Simulation summary

crystal; space group; method; remark; energy of formation [eV per atom]; measured
Hg6S4SeTe; P3m1; PET-OMat-S (machine-learned potential); -; -0.1; -
Cu3 Rh1 Sc4; P4/mmm, #123; MACE-MPA-0 (machine-learned potential); -; -0.5; -
Hf2 Sn1; I4/mmm, #139; HSE06; -; -0.4; -
Au1 Ni4 Sr1; P-6m2, #187; PBEsol; -; -0.1; -
AlSb; Cmcm; r²SCAN-L; doubtful: it relaxed to a cell whose proportions differ from the given one's by over 8%; 0.0; AlSb (F-43m): formation enthalpy = -50.4 kJ/mol
Sr2IrGe; R3m; LDA; -; -0.5; -
Sr2AgO2I; R-3m; SOGGA; -; -1.9; -
Sc2Cu2Sn; P4/mbm; LDA; -; -0.5; -
BaLaFeSnO6; Pc; r²SCAN; not the ground state; -2.6; -
Cu3 Lu2 Y1; P4/mmm, #123; r²SCAN; -; -0.3; -
Li4 N2 Ni1; Immm, #71; PBEsol; not the ground state; -0.3; -
WAu5Pd2; Fmmm; r²SCAN; doubtful: it includes the strain energy of another functional's geometry; 0.2; -